HfBaSi3O9 (P-6c2, no. 188) was studied in DFT-r2SCAN, where its shear modulus equals 54 GPa and its Young's modulus of elasticity equals 139 GPa. TiV15O24 (P1) was studied in PBEsol+U, of the electrons alone, at long wavelengths, where its birefringence equals 0.646 and its index of refraction (n) equals 3.400. Ga3Y10Te3 (P-62m, no. 189) was studied in r²SCAN+rVV10, where its B0 equals 68 GPa. Within DFT-r2SCAN, Ti8O13 (R-3, no. 148) is found to have a shear modulus of 83 GPa and a Young's modulus of elasticity of 215 GPa. LiBa2Ag3Bi4 (P-4m2) was studied in DFT-r2SCAN, where its B0 equals 45 GPa. Within DFT-HSE06, LaTlS2 (R-3m, no. 166) is found to have a calculated bandgap energy of 2.58 eV. Within r²SCAN+DMFT at 600 K with no U on the anions, paramagnetic, at long wavelengths, Ni3(AsO4)2 (Cmce) is found to have a long-wavelength index of refraction from dynamical mean-field theory of 1.97. Within HSE06+D3, SiS2-type BeCl2 is found to have a cell volume per atom of 21.6 Å3/atom. In the lab, BeCl2 (Ibam) shows a volume of 22.58 Å³/atom (diffraction). In9Ag2Na3 (Immm, no. 71) was studied in DFT-r2SCAN, where its B0 equals 37 GPa. The (11-20) surface of Sc2Rh3Zn (P-3m1) was studied in DFT-r2SCAN, where its surface energy γ equals 1.85 J m-2. A (10-10) slab of β-Si3N4 was studied in DFT-r2SCAN (remark: may be polar), where its surface energy γ equals 2.62 J m-2. Experiment gives Si3N4 (phase not stated) a mean surface energy of 1.8 J/m² (clean powder surface). defect chalcopyrite Ga2HgTe4 (temperature: 300, mass of: Hg, mass: 65.4) was studied in Boltzmann equation in r²SCAN, with Hg's mass set to 65.4, where its κl,avg (300 K, BTE, r2SCAN, mass of one element modified) equals 2.99 W/m-K, its maximum directional κL at 300 K from the r2SCAN phonon Boltzmann transport equation with one element's mass modified equals 3.35 W/m-K, its lowest directional κL at 300 K (r2SCAN, phonon BTE, mass of one element altered) equals 2.81 W/m-K, its r2SCAN-BTE phonon thermal conductivity anisotropy factor (highest/lowest direction) at 300 K after changing the atomic mass of one element equals 1.19, its isotopically pure average lattice thermal conductivity at 300 K (r2SCAN, BTE, one element's mass changed) equals 3.03 W/m-K and its mean phonon Γ/ω at 300 K (r2SCAN BTE, atomic mass of one species altered) equals 1.50 %. Sn5Se4 (P2_1/c, no. 14) was studied in r²SCAN+rVV10 with the gap of HSE06, with independent particles, where its k (film, λ = 193 nm) equals 2.19 and its film refractive index at 193 nm equals 1.10. Within r²SCAN+rVV10, BiZn2O6As (Pnma, no. 62) is found to have a cell volume per atom of 12.8 Å3/atom. Within r²SCAN+U, CoLi2F4 (Imma, no. 74) (remark: the magnetic order is undecided) is found to have a magnetic moment of 0.00 μ_B/atom. A (100) slab of Sn2Pr2Ca (P4/mbm, no. 127) was studied in DFT-r2SCAN, where its surface energy γ equals 0.96 J m-2.